{"compound": "GeSn2N4", "space_group": "I-42d", "method": "DFT-PBE", "shear modulus (Hill average) [GPa]": 51.19, "Young's modulus (Hill average) [GPa]": 128.0, "elastic constant C11 [GPa]": 113.7, "elastic constant C12 [GPa]": 88.04, "elastic constant C13 [GPa]": 55.86}
{"compound": "orthorhombic ZrAl2Sn", "space_group": "No. 25", "method": "MS2", "density of states within about 0.2 eV of the Fermi level [states/eV per atom]": 0.406}
{"compound": "Nb2CN", "space_group": "P3m1", "method": "DFT-r2SCAN", "density of states within about 0.4 eV of the Fermi level [states/eV per atom]": 0.378}
{"compound": "zinc-blende GaN", "space_group": "F-43m", "method": "revPBE+D3", "volume [Å³/atom]": 11.9, "experiment": "GaN (P63mc): volume 11.52 Å³/atom (diffraction)"}
{"compound": "pyrite-type ruthenium dioxide", "method": "DFT-PBEsol", "energy of formation [eV/atom]": -1.07, "experiment": "RuO2 (P42/mnm): formation enthalpy -72.8 kcal/mol (298 K)"}
{"compound": "orthorhombic RbMgNiF6", "space_group": "No. 74", "method": "DFT-r2SCAN", "net moment [μB/atom]": 0.00}
{"compound": "rock-salt PbTe", "space_group": "Fm-3m", "method": "DFT-PBEsol", "shear modulus (Hill average) [GPa]": 27.55, "Young's modulus (Hill average) [GPa]": 68.67, "elastic constant C11 [GPa]": 126.7, "elastic constant C12 [GPa]": 4.37, "elastic constant C44 [GPa]": 15.08, "experiment": "shear modulus 23.1 GPa, Young's modulus 54.1 GPa (300 K, from measured sound speeds, ultrasonic pulse-echo), C11 107.95 GPa (altaite, 298 K), C12 7 GPa (single crystal, 300 K), C44 13.43 GPa (rock salt, 300 K)"}
{"compound": "trigonal CdSiCS", "space_group": "No. 156", "system": "under uniaxial strain of -1.5% in the [0001] direction, other dimensions fixed", "method": "DFT-PBE", "calculated band gap [eV]": 0.78}